DFT results

LDA run on As2FePdSe2 (space group #4), at a pressure of 2.5 GPa finished: calculated minimum direct energy gap = 0.439 eV
LDA run on theta-Ni2Si (space group P63/mmc) finished: formation energy = -0.6 eV atom⁻¹ [experiment: Ni2Si (Pnma): formation enthalpy -141 kJ/mol (thermochemical value of Oelsen and Samson-Himmelstjerna)]